Comparing methods with experiment: C44

### zinc-blende CuBr
| source | value | notes |
|---|---|---|
| measured | 14.7 GPa | - |
| PBE0 | 17 GPa | calculated |
| DFT (PBEsol) | 18.62 GPa | calculated |
| DFT-LDA | 16.55 GPa | calculated |

### wurtzite ZnS (P63mc)
| source | value | notes |
|---|---|---|
| measured | 28.6 GPa | - |
| measured | 29 GPa | single crystal, ultrasonic |
| r2SCAN meta-GGA | 29.6 GPa | calculated |
| HSE06 hybrid DFT | 29 GPa | calculated |
| PBE0 | 29.3 GPa | calculated |

### thorianite (ThO2)
| source | value | notes |
|---|---|---|
| measured | 79.7 GPa | cubic, single crystal, 298 K |
| measured | 79.48 GPa | fluorite, single crystal, 300 K, time-domain Brillouin scattering |
| DFT (PBE) | 69.4 GPa | calculated |
| HSE06 hybrid DFT | 79.2 GPa | calculated |
| r2SCAN meta-GGA | 75.9 GPa | calculated |

### calcite CaCO3
| source | value | notes |
|---|---|---|
| measured | 32.7 GPa | calcite, single crystal, 298 K |
| measured | 34.1 GPa | Brillouin spectroscopy |
| measured | 32.69 GPa | calcite, single crystal, 300 K |
| DFT (PBEsol) | 34.42 GPa | calculated |
| PBE0 | 34.9 GPa | calculated |
| DFT (PBE) | 31.5 GPa | calculated |

### α-cristobalite SiO2
| source | value | notes |
|---|---|---|
| measured | 67.2 GPa | Brillouin scattering |
| HSE06 hybrid DFT | 78.07 GPa | calculated |
| DFT-LDA | 66.98 GPa | calculated |
| DFT (PBE) | 71.82 GPa | calculated |

### fluorite-type CoSi2 (Fm-3m)
| source | value | notes |
|---|---|---|
| measured | 84 GPa | single crystal, 298 K, ultrasonic |
| r2SCAN meta-GGA | 101.5 GPa | calculated |
| DFT (PBE) | 85.53 GPa | calculated |
| DFT (PBEsol) | 93.59 GPa | calculated |

### Li (Im-3m)
| source | value | notes |
|---|---|---|
| measured | 8.8 GPa | bcc, 298 K |
| measured | 8.78 GPa | bcc, single crystal, 298 K |
| measured | 10.8 GPa | bcc, 78 K |
| DFT-LDA | 11.51 GPa | calculated |
| DFT (PBEsol) | 10.84 GPa | calculated |
| r2SCAN meta-GGA | 10.72 GPa | calculated |

### cubic ZnSe
| source | value | notes |
|---|---|---|
| measured | 39.84 GPa | cubic, single crystal, 300 K, ultrasonic |
| measured | 44.1 GPa | 298 K |
| PBEsol+D3(BJ)+SOC | 40.64 GPa | calculated |
| revPBE | 26.38 GPa | calculated |
| DFT-LDA | 42.9 GPa | calculated |

### YMnO3 (P63cm)
| source | value | notes |
|---|---|---|
| measured | 98.6 GPa | hexagonal, single crystal, 4 K, pulsed-echo ultrasound |
| r²SCAN+U and HSE06 | 101 GPa | calculated |
| r²SCAN+U | 101 GPa | calculated |

### wurtzite CdS
| source | value | notes |
|---|---|---|
| measured | 15.04 GPa | hexagonal, single crystal, constant electric field |
| measured | 14.89 GPa | hexagonal (6mm), single crystal |
| r2SCAN meta-GGA | 14.76 GPa | calculated |
| HSE06 hybrid DFT | 16.2 GPa | calculated |
| DFT (PBEsol) | 15.01 GPa | calculated |

### YbAs (Fm-3m)
| source | value | notes |
|---|---|---|
| measured | 47 GPa | NaCl structure, single crystal, Brillouin scattering |
| DFT (PBEsol) | 17.6 GPa | calculated |
| DFT-LDA | 19.3 GPa | calculated |
| vdW-DF3-opt2 | 17.9 GPa | calculated |

### hcp Ti
| source | value | notes |
|---|---|---|
| measured | 46.7 GPa | hexagonal, single crystal, 293 K |
| PBE0 | 83.5 GPa | calculated |
| DFT (PBE) | 43.24 GPa | calculated |
| DFT (PBEsol) | 41.76 GPa | calculated |